{"formula": "Rb2GeTeO6", "sg": "P-31c", "xc": "HSE06", "calculated minimum vertical gap between the valence and conduction bands [eV]": 4.66}
{"formula": "Na4OI2", "sg": "I4/mmm", "xc": "HSE06", "calculated minimum vertical gap between the valence and conduction bands [eV]": 3.74}
{"formula": "Li3O(OH)", "sg": "Ima2", "xc": "HSE06", "calculated minimum vertical gap between the valence and conduction bands [eV]": 5.60}
{"formula": "HgFe12O13Cl12", "sg": "Pm", "xc": "r2SCAN+U+rVV10", "calculated minimum vertical gap between the valence and conduction bands [eV]": 2.15}
{"formula": "Sn2GeS6", "sg": "P-31m", "xc": "HSE06", "calculated minimum vertical gap between the valence and conduction bands [eV]": 2.31}
{"formula": "Na2BiTaO6", "sg": "R3", "xc": "HSE06", "calculated minimum vertical gap between the valence and conduction bands [eV]": 3.16}
{"formula": "LaTeCl", "sg": "P4/nmm", "xc": "HSE06", "calculated minimum vertical gap between the valence and conduction bands [eV]": 1.20}
{"formula": "BaYCuTe3", "sg": "Cmcm", "xc": "HSE06", "calculated minimum vertical gap between the valence and conduction bands [eV]": 1.50}
{"formula": "KVO2(OH)2", "sg": "Fdd2", "xc": "r2SCAN", "calculated minimum vertical gap between the valence and conduction bands [eV]": 4.09}
{"formula": "La3WO6Cl3", "sg": "P6_3/m", "measured": "optical gap 3.84 eV (powder, diffuse reflectance)", "xc": "r2SCAN", "calculated minimum vertical gap between the valence and conduction bands [eV]": 3.60}
{"formula": "CuThNSe", "sg": "R-3m", "xc": "HSE06", "calculated minimum vertical gap between the valence and conduction bands [eV]": 1.90}
{"formula": "double perovskite Sr2AlSbO6", "xc": "r2SCAN+rVV10", "calculated minimum vertical gap between the valence and conduction bands [eV]": 3.23}
{"formula": "SnB2O5", "sg": "C2", "xc": "HSE06", "calculated minimum vertical gap between the valence and conduction bands [eV]": 5.70}
{"formula": "Cs2EuBr4", "sg": "I4/mmm", "xc": "r2SCAN+rVV10", "calculated minimum vertical gap between the valence and conduction bands [eV]": 1.05}
{"formula": "Cu2BeS2", "sg": "P4_12_12", "xc": "HSE06", "calculated minimum vertical gap between the valence and conduction bands [eV]": 2.07}
{"formula": "NaTa(BO3)2", "sg": "R-3", "xc": "HSE06", "calculated minimum vertical gap between the valence and conduction bands [eV]": 6.01}
{"formula": "Li2GeO3", "sg": "Cmc2_1", "measured": "optical gap 6.0 eV, density 3.5 g/cm³ (single crystal, 293 K, ultrasonic velocity)", "xc": "PBE0", "calculated minimum vertical gap between the valence and conduction bands [eV]": 6.51, "crystallographic density D_x [g/cm^3]": 3.51}
{"formula": "Bi2AcO4I", "sg": "P4/mmm", "xc": "HSE06", "calculated minimum vertical gap between the valence and conduction bands [eV]": 2.36}
{"formula": "GeF2", "sg": "P212121", "xc": "HSE06", "calculated minimum vertical gap between the valence and conduction bands [eV]": 5.56}
{"formula": "TlSi3As3", "sg": "Pbam", "xc": "r2SCAN+rVV10", "calculated minimum vertical gap between the valence and conduction bands [eV]": 0.88}
{"formula": "In2Ga2Sn5S16", "sg": "P-3m1", "xc": "HSE06+D3", "calculated minimum vertical gap between the valence and conduction bands [eV]": 0.87, "crystallographic density D_x [g/cm^3]": 4.52, "ΔE vs. competing phases [meV/atom]": 19}
{"formula": "Ba2ScSbO6", "sg": "Fm-3m", "measured": "band gap 4.2 eV (powder, diffuse reflectance)", "xc": "r2SCAN", "calculated minimum vertical gap between the valence and conduction bands [eV]": 4.24}
{"formula": "TlSbF8", "sg": "P-1", "xc": "HSE06", "calculated minimum vertical gap between the valence and conduction bands [eV]": 5.18}
{"formula": "MgSiI4", "sg": "P2/c", "xc": "HSE06", "calculated minimum vertical gap between the valence and conduction bands [eV]": 2.93}